inverse spinel nickel ferrite (Imma) by DFT-PBE → cell volume per atom 10.3 Å^3/atom
orthorhombic cobalt monoboride (CoB) (Pnma) by r2SCAN+rVV10 → cell volume per atom 7.5 Å^3/atom [lab value: volume = 7.86 Å³/atom (diffraction)]
NaFeO2 (Pna21) by HSEsol → cell volume per atom 13.3 Å^3/atom [lab value: volume = 13.60 Å³/atom (diffraction)]
cubic cesium sodium iron chloride by revTPSS → cell volume per atom 28.3 Å^3/atom [lab value: volume = 27.64 Å³/atom (300 K, diffraction)]